BeCu2F4 (space group I-42m) by PBEsol => average volume per atom 11.2 A^3/atom
NaBrF2 (space group R-3m), at 5 GPa by PBEsol => average volume per atom 15.9 A^3/atom
CoNi3 (space group P-6m2), +1.5% biaxial strain in the (0001) plane by CHGNet 0.3.0 (machine-learned potential) => average volume per atom 11.0 A^3/atom
GeS (space group Imma), at 6 GPa by r2SCAN+D3(BJ) => average volume per atom 22.2 A^3/atom [expt.: GeS (Pnma) at ambient pressure: volume 20.48 Å³/atom (diffraction)]
Mg3Cd2ZnS6 (space group P-4m2) by HSE06 => average volume per atom 23.1 A^3/atom
Sc3TeS2 (space group P-3m1), -2.25% biaxial strain in the (0001) plane by rev-vdW-DF2 => average volume per atom 21.6 A^3/atom
Ge3Si2C (space group P3m1) by GFN1-xTB (tight binding) => average volume per atom 19.8 A^3/atom
InAl2As3 (space group Imm2) by PBEsol => average volume per atom 24.5 A^3/atom
Ge5Si4C (space group Imm2), +1.5% biaxial strain in the (001) plane by MACE-MPA-0 (machine-learned potential) => average volume per atom 19.8 A^3/atom
Nb2VN3 (space group R32), +2.4% uniaxial strain along [1-100] by r²SCAN => average volume per atom 10.3 A^3/atom
CrPt4Ni3 (space group I4/mmm), -3.6% uniaxial strain along [001] by PET-OMat-S (machine-learned potential) => average volume per atom 13.4 A^3/atom
C10H10AgN2S8 (space group P-1) by optB88-vdW => average volume per atom 13.2 A^3/atom
InAu2Bi (space group Pmma) by PBEsol => average volume per atom 23.7 A^3/atom
CrPt5P (space group P4/mmm), no spin by PBEsol => average volume per atom 14.6 A^3/atom
C14H12N2O4 (space group P-1), -0.8% biaxial strain in the (001) plane by rVV10 => average volume per atom 9.2 A^3/atom [expt.: unstrained C14H12N2O4 (P-1): volume 9.71 Å³/atom (173 K, diffraction)]
LaCuSb (space group P6_3/mmc) by PBEsol => average volume per atom 23.8 A^3/atom